Calculated properties

Within r2SCANh, In₂Au₂S₃Se (No. 5) is found to have a calculated minimum vertical band gap of 2.404 eV.
Within HSE06, Sn2Ge3S2Se3 (R3m) (-0.75% uniaxial strain along [0001]) is found to have a calculated minimum vertical band gap of 0.498 eV.
alpha-N (No. 205) was studied in r2SCAN+D3(BJ), where its calculated minimum vertical band gap equals 7.781 eV. When N2 (Pa-3) is measured, the optical gap is 8.5 eV (film, 6 K, VUV absorption).
vacancy-ordered double perovskite PtCs₂Cl₆ (at 3 GPa) was studied in HSE06@PBE, where its calculated minimum vertical band gap equals 3.048 eV. When PtCs2Cl6 (Fm-3m) at ambient pressure is measured, the optical gap is 2.16 eV (powder).
SnCdLi₂Br₆ (No. 146) was studied in GW (G0W0@r2SCAN), where its calculated minimum vertical band gap equals 4.225 eV.
Within PBEsol0, CdZnSr₄As₄ (No. 8) (on the lattice of Ca4ZnCdAs4) is found to have a calculated minimum vertical band gap of 2.055 eV.
Within PBEsol+D3(BJ), GaCuI₄ (No. 82) (at 2 GPa) is found to have a calculated minimum vertical band gap of 1.302 eV.
InGa2AlP4 (P-4m2) (+1% biaxial strain in the (001) plane, other dimensions held) was studied in HSE06, where its calculated minimum vertical band gap equals 2.188 eV.